DFT results

CaNbNO2 in #108; vdW-DF3-opt1; calculated energy gap: 1.3 eV [experiment: CaNbNO2 (alloy, Pnma): band gap 2.0 eV]